DFT results

r²SCANh gives La2O9W2 (space group P-1) a volume of 13.4 Å³ per atom. In the lab, La2O9W2 (P-1) shows a volume of 13.37 Å³/atom (293 K, diffraction).